First-principles data

| Crystal | Space group | System | Method | Remark | Result | expt. |
|---|---|---|---|---|---|---|
| ordered MgS0.5Se0.5 | R-3m, rhombohedral | - | LDA | - | computed smallest direct gap 2.681 eV | - |
| clinocervantite (SbO2) | - | +1.6% uniaxial strain parallel to [001] | PBEsol | - | computed electronic band gap 2.16 eV | unstrained SbO2 (Pna21): band gap = 3.26 eV (powder, UV-vis absorption at room temperature) |
| ordered LaAl1.5In0.5 | Pmm2, orthorhombic | - | PBEsol | - | volume 24.4 Å^3/atom | - |
| YScO3 | P2/m | - | PBE | - | computed smallest direct gap 3.988 eV | - |
| AgScRb2Br6 | P4/mmm, tetragonal | P4/mmm-ordered, unlike-pair fraction 33% | PBEsol | doubtful: it includes the strain energy of another functional's geometry | relative energy E_rel (reference: Fm-3m ordering) 41.85 meV atom⁻¹ | - |
| stibiocolumbite (SbNbO4) | - | ε_biax = -0.5% in the (001) plane | PBEsol | - | E_strained − E_unstrained 0.370 meV atom⁻¹; half-trace of the in-plane stress tensor (compression negative) -0.804 GPa | - |
| NiCu4 | C2/m | +1% biaxial strain in the (100) plane | r2SCAN | - | density of states N(E) averaged over approximately EF ± 0.2 eV 0.414 states/eV per atom | - |
| α-B2O3 | P3121 | - | vdW-DF-C09 | - | computed smallest direct gap 6.650 eV | - |